Simulation summary

| Formula | Symmetry | System | measured | Theory | Atomic volume [Å³ per atom] |
|---|---|---|---|---|---|
| Ba2F2IBr | P21/m | (2,2) superlattice | - | DFT-PBE | 28 |
| ordered Mo0.5W0.5O3 | P4mm | (1,1) superlattice | - | PET-OMAD-S (machine-learned potential) | 14 |
| Li2VSeS | Cmm2 | 2 + 2 superlattice | - | SevenNet-l3i5 (machine-learned potential) | 19 |
| SnGeSeS | Pm | - | - | r2SCAN+rVV10 | 24 |
| Cd2ZnHgSe2Te2 | Pm | 1 + 1 superlattice | - | PET-MAD-S 1.6 (machine-learned potential) | 30 |
| LiAgGa2O4 | P3m1 | (1,1) superlattice | - | DFT-PBEsol | 12 |
| BaSrTi2O6 | P4/mmm | 1 + 1 superlattice | - | DFT-r2SCAN | 12 |
| cubic perovskite CsGeBr3 | - | - | - | DFT-PBEsol | 33 |
| HfTiCN | P3m1 | 3 + 3 superlattice | - | DFT (LDA) | 11 |
| YAlO3 | R-3c | - | YAlO3 (P63/mmc): volume = 12.34 Å³/atom (diffraction) | BLYP | 11 |
| BaAsP | P6/mmm | (1,1) superlattice | - | SevenNet-l3i5 (machine-learned potential) | 28 |
| Bi2O2S | I4/mmm | - | - | DFT-PBE | 18 |